Computed values

With TM, we obtain for ScInCdAl (Pmmm, #47) a formation energy of -0.3 eV atom⁻¹. Calculations on KCdSbBrCl₅ (P1, #1) with r²SCAN yield a maximum phonon frequency at Γ (simulation cell) of 239.9 cm⁻¹ and a mixing energy relative to KCdSbCl₆ and KCdSbBr₆ in the P312 structure of 0.045 meV atom⁻¹. With MN15, we obtain for Ca3STe2 (I4/mmm) a calculated direct gap Eg,dir of 3.848 eV. With r²SCAN, we obtain for SrCa₂As₂ (P-3m1, #164) (-1.2% biaxial strain in the (0001) plane) a calculated direct gap Eg,dir of 2.224 eV. Calculations on AuCuIn₂Se₄ (I-4, #82) with PBEsol+D3(BJ) yield a formation energy of -0.3 eV atom⁻¹. With DFT-LDA, we obtain for C54 TiGe2 (Fddd) a lowest zone-centre optic mode frequency (negative when imaginary) of 92.80 cm⁻¹. With GGA-PBEsol, we obtain for magnesium orthotitanate (Mg₂TiO₄) (P-3m1, #164) (+1.5% shear strain between [1-100] and [0001]) (remark: without LO-TO splitting) a maximum zone-center phonon frequency (no LO-TO splitting) of 757 cm⁻¹. As measured, unstrained Mg2TiO4 (alloy, Fd-3m) has a highest zone-centre phonon of 728 cm⁻¹ (Raman spectroscopy). With GGA-PBEsol, we obtain for TaZrWMo (P4mm, #99) a mean density of states in a window of roughly ±0.2 eV centred on EF of 1.162 states/eV per atom, a ⟨vF⟩ of 4.856 10⁵ m/s, a VRH shear modulus G of 47.32 GPa, a Hill-averaged Young's modulus of 131.6 GPa, a second-order elastic constant C11 of 286.5 GPa and a second-order elastic constant C12 of 178.7 GPa.